Computed values

## Sr4In2Au6SnGe7 (space group I-42m)
optPBE-vdW results
volume: 23.6 Å³ per atom

## Lu<sub>2</sub>NbVO<sub>8</sub> (lutetium niobium vanadium oxide) (space group C2)
PBEsol results
volume: 11.5 Å³ per atom

## Hf<sub>4</sub>Ir<sub>4</sub>Co<sub>2</sub>Ni<sub>2</sub>Al<sub>3</sub>Ga (space group Fmm2)
PBEsol results
volume: 14.6 Å³ per atom

## Ti<sub>4</sub>Co<sub>3</sub>IrGe<sub>4</sub> (titanium cobalt iridium germanide) (space group Pm)
PBEsol results
volume: 13.8 Å³ per atom

## BaMnNiP<sub>2</sub> (barium manganese nickel phosphide) (space group I-4m2)
HSE06 results
volume: 17.8 Å³ per atom

## LaY5Ni4Au4 (space group P1)
HSE06 results
volume: 21.6 Å³ per atom

## YScTi2V2Ir4 (space group C222)
HSE12s results
volume: 17.9 Å³ per atom

## Li<sub>2</sub>BaAsP (space group Fmm2)
PBEsol results
volume: 20.6 Å³ per atom

## In5SnSb3Te (space group P1)
PBEsol results
volume: 35.2 Å³ per atom

## AuInSTe (space group Cm)
GAM results
remark: doubtful: this method may have relaxed the cell to another structure than the given one
volume: 33.0 Å³ per atom

## Cu<sub>2</sub>InGaSe<sub>4</sub> (copper indium gallium selenide) (space group I-4)
LDA+U results
volume: 22.9 Å³ per atom

## CdHg<sub>3</sub>Se<sub>2</sub>Te<sub>2</sub> (space group R3m)
PBEsol results
volume: 31.5 Å³ per atom

## Ca<sub>2</sub>Au<sub>3</sub>InAl<sub>2</sub>Ga<sub>2</sub> (space group I2<sub>1</sub>2<sub>1</sub>2<sub>1</sub>)
PBEsol results
volume: 20.4 Å³ per atom

## Ni<sub>4</sub>InSn<sub>6</sub> intermetallic (space group I-42m)
PBEsol results
volume: 19.2 Å³ per atom

## LaPd<sub>4</sub>In<sub>2</sub> intermetallic (space group I4/mmm)
PBEsol results
volume: 18.8 Å³ per atom

## MgO (magnesium oxide) (space group P6<sub>3</sub>mc)
BLYP results
volume: 12.4 Å³ per atom
measured: MgO (Fm-3m): volume = 9.34 Å³/atom (diffraction)